Simulation summary

Within PBEsol, CaPb2SnTe4 in P2/m (ε_[001] = +2.4%, uniaxial) is found to have an energy relative to the unstrained cell of 2.596 meV/atom and a uniaxial stress, positive in tension of 1.084 GPa. ZrTaV2Ge2 in P4mm was studied in LAK, where its energy of formation equals -0.55 eV per atom. BeZn3S4 in P-4m2 was studied in r2SCAN+D4, where its energy of formation equals -1.08 eV per atom. Within HSE06, Ag4HfTe3S in Cm (remark: without LO-TO splitting) is found to have a top optical phonon of 352 cm⁻¹. Within HISS, CoV2S6 in C2/m (on the lattice of MnV2S6) is found to have a net moment of 0.17 μB per atom. Within HISS, SnHg4Se2Te3 in R3m is found to have a density of states within about 0.2 eV of the Fermi level of 0.197 states/eV per atom. In experiments on unstrained GeBi2Te4 (R-3m), the band gap is 0.2 eV. Within r2SCAN+rVV10, GeBi2Te4 in R-3m (ε_[1-100] = -2.4%, uniaxial) is found to have a calculated smallest direct gap of 0.825 eV. CaPtSiGe2 in I4mm (-1.2% biaxial strain in the (110) plane) was studied in r2SCAN, where its density of states within about 0.2 eV of the Fermi level equals 0.306 states/eV per atom, its energy relative to the unstrained cell equals 2.289 meV/atom and its mean in-plane stress, positive in tension equals -1.632 GPa. Within optB86b-vdW, BaSrCaFeO5 in Imm2 (pressure: 2 GPa) is found to have a density of states within about 0.2 eV of the Fermi level of 0.406 states/eV per atom, a spin polarisation near the Fermi level of -88.39 % and a largest spin moment on one atom of 2.199 μB. Hg4OTe3 in P3m1 was studied in LDA, where its density of states within about 0.2 eV of the Fermi level equals 0.154 states/eV per atom. Hf5Cd in P4/mmm (ε_[100] = -1%, uniaxial) was studied in PBEsol, where its calculated band gap equals 0.00 eV. Within AM05, 2H-YCuO2 in P6_3/mmc is found to have a volume of 15.2 Å³ per atom. In4GaAsSb4 in R3m was studied in PBEsol, where its density of states within about 0.2 eV of the Fermi level equals 0.051 states/eV per atom, its shear modulus (Hill average) equals 22.28 GPa, its Young's modulus (Hill average) equals 57.57 GPa, its elastic constant C11 equals 78.71 GPa, its elastic constant C12 equals 31.54 GPa and its elastic constant C13 equals 26.81 GPa. Within r2SCAN+SOC, VRh3 in P63/mmc is found to have a density of states within about 0.2 eV of the Fermi level of 0.590 states/eV per atom. Within PBEsol, MgY2SnO6 in R-3 is found to have an elastic constant C13 of 51.23 GPa, an elastic constant C33 of 140.6 GPa, an elastic constant C44 of 59.04 GPa, a Poisson's ratio (Hill average) of 0.259, a longitudinal speed of sound in a polycrystal of 5.934 km/s and a transverse speed of sound in a polycrystal of 3.382 km/s. CuSnSbTe in R3m was studied in LAK (remark: doubtful: it includes the strain energy of another functional's geometry), where its energy of formation equals -0.11 eV per atom.